At the r2SCAN level, BLaNi4 [P6/mmm, no. 191] shows a cell volume per atom of 13 Å³/atom. In experiments on it, the volume is 13.90 Å³/atom (diffraction).

At the r2SCAN level, Fe11Si5 [Pm-3m] shows a compression modulus of 230 GPa.

According to r2SCAN, CuPd2Ta [I4/mmm, no. 139] has a compression modulus of 219 GPa.

According to r2SCAN+rVV10, Hg7LiMg7S8Se8Tc [Pm, no. 6] has a compression modulus of 51 GPa.